DFT results

With LDA, we obtain for a sheet of HfZrS2Se2 [P2/m] (2 layers) an electron effective mass of 0.36 m0.

With r²SCAN, we obtain for the (001) facet of orthorhombic FeB4 (9.0 Å film) (remark: doubtful) a work function φ of 5.5 eV.

Calculations on W3Ag3Ta2 [R-3m] with PET-OMat-S (machine-learned potential) (remark: doubtful: the cell and its end members may not have kept one structure) yield a mixing enthalpy with respect to Im-3m Ta5W3 and Im-3m Ag5W3 of 145.3 meV/atom.

With rSCAN, we obtain for AlInO3 [R32] (remark: doubtful: it includes the strain energy of another functional's geometry) an enthalpy of formation of -2.5 eV per atom.

Calculations on the (010) surface of MgZn2O3 [Imm2] (4.9 Å film) with GGA-PBE yield a calculated E_g^dir of 2.220 eV. When MgZn2O3 (alloy, P63mc) is measured, the band gap is 3.99 eV (film, optical transmission).

Calculations on ordered AlAs0.6Sb0.4 [C2] with MACE-MPA-0 (machine-learned potential) yield a mean atomic volume of 26 Å^3/atom.

With GGA-PBEsol, we obtain for antimony incorporated on the niobium sublattice in NbHfO4 [P-4m2] (1 in 4) (remark: doubtful) a substitution energy E_sub of 1.8 eV.

With GGA-PBE, we obtain for HFeSe2 [Pnma] an electronic DOS in a window of about ±0.4 eV centered on the Fermi energy of 0.631 states/eV per atom.

Calculations on SnPb4SeTe3S [Imm2] with GGA-PBE yield an enthalpy of formation of -0.4 eV per atom.

Calculations on the (100) facet of NiPt2Te3 [C2/m] (8.3 Å film) with GGA-PBE (remark: doubtful: it includes the strain energy of another functional's geometry) yield a surface energy per unit area of 0.5 J/m^2.

Calculations on NiBaS2 [P4/nmm] with GGA-PBEsol yield a cell length a of 4.339 angstrom and a unit cell dimension c of 8.760 angstrom. As measured, it has a = 4.43, c = 8.893 Å (tetragonal, single crystal).

With GGA-PBE, we obtain for a neutral nitrogen interstitial in hexagonal GaN (36-atom cell) a largest displacement magnitude among host-lattice atoms of 0.659 angstrom.

With SevenNet-l3i5 (machine-learned potential), we obtain for PtS [P42/mmc] a mean atomic volume of 19 Å^3/atom. In the lab, it shows a volume of 18.36 Å³/atom (diffraction).

With LDA, we obtain for a two-dimensional structure of NbSSe [P63mc] (3 layers) an electronic DOS in a window of about ±0.2 eV centered on the Fermi energy of 0.906 states/eV per atom.

Calculations on ordered Cd0.2Mg0.8Se0.2Te0.8 [R-3m] with GGA-PBEsol yield an electronic DOS in a window of about ±0.4 eV centered on the Fermi energy of 0.136 states/eV per atom.

Calculations on In2Ga4PSbAs4 [Pm] with LDA yield a mixing enthalpy with respect to Pm In2Ga4PAs5 and Pm In2Ga4PSb5 of 12.85 meV/atom.

Calculations on PbSnMg4P4 [I-42m] with r²SCAN (remark: doubtful: the cell and its end members may not have kept one structure) yield a mixing enthalpy with respect to P-4m2 Mg2PbP2 and P-4m2 Mg2SnP2 of 1.838 meV/atom.

Calculations on Cd substituting for Ge in Ni2Ge [P63/mmc] (25% Cd) with revPBE yield an electronic DOS in a window of about ±0.4 eV centered on the Fermi energy of 0.669 states/eV per atom.

With PBE+D3(BJ), we obtain for 1T-TaS2 an electronic DOS in a window of about ±0.2 eV centered on the Fermi energy of 0.466 states/eV per atom and an average Fermi velocity of 5.587 10⁵ m/s.

With GGA-PBEsol, we obtain for phosphorus incorporated on the oxygen sublattice (site 1 of 3) in ordered Hf0.25Ti0.75O2 [C222] (1 in 24) a cell length a of 5.448 angstrom, a unit-cell parameter b of 9.806 angstrom, a unit cell dimension c of 5.481 angstrom, an average distance from the dopant site to its 3 nearest neighbors of 2.407 angstrom and a relative change in mean atomic volume of 1.970 %.

With GGA-PBE, we obtain for the (100) facet of La2Sb [I4/mmm] (9.3 Å film) a work function φ of 2.8 eV.

Calculations on Na3AgTa2Sb2O12 [R3] with GGA-PBE yield an electron effective mass of 0.47 m0.

Calculations on a (100)-oriented film of NiCoSi4 (about 8 Å thick ({110} on the underlying cubic axes), with Ru for the outermost Co) with GGA-PBEsol yield an average nearest-neighbor distance of 2.303 angstrom, a thickness d from the bottommost to the topmost atom of 6.020 angstrom and a shortest interatomic distance between a substituted site and the remainder of the film of 2.357 angstrom.

With PET-OMat-S (machine-learned potential), we obtain for Ni8PdPtFe2 [Pm] an enthalpy of formation of -0.1 eV per atom.

Calculations on C15 Ir2Y with MS2 yield an electronic DOS in a window of about ±0.4 eV centered on the Fermi energy of 0.770 states/eV per atom.

With GGA-PBEsol, we obtain for the (110) facet of NiFe2Co3 [Pmm2] (8.1 Å film) a work function φ of 5.1 eV.

Calculations on indium incorporated on the lithium sublattice in AgLi [R-3m] (1 in 16) with GGA-PBE yield a cell length a of 2.929 angstrom, a unit cell dimension c of 13.64 angstrom, an average distance from the dopant site to its 12 nearest neighbors of 2.913 angstrom and a relative change in mean atomic volume of 1.375 %.

With GGA-PBEsol, we obtain for the (010) surface of IrCu2Al3 [Cmmm] (6.3 Å film) a surface energy per unit area of 1.4 J/m^2.

With r²SCAN, we obtain for phosphorus incorporated on the sulfur sublattice (next to 3 Mo) in MoTaS4 [P-6m2] (1 in 36) (remark: doubtful: it includes the strain energy of another functional's geometry) a substitution energy E_sub of 1.8 eV.

With GGA-PBE, we obtain for a neutral O vacancy (site 3 of 3) in theta-Al2O3 [C2/m] (30-atom cell, O-rich) (remark: doubtful: it includes the strain energy of another functional's geometry) a defect formation enthalpy ΔH_f of 6.6 eV.

With GGA-PBEsol, we obtain for FeMnB2 [Pmn21] a lowest zone-centre optic mode frequency (negative when imaginary) of 231.9 1/cm.

Calculations on the (110) surface of Na4H3F [P4/mmm] (9.6 Å film) with MACE-MPA-0 (machine-learned potential) yield a surface energy per unit area of 0.3 J/m^2.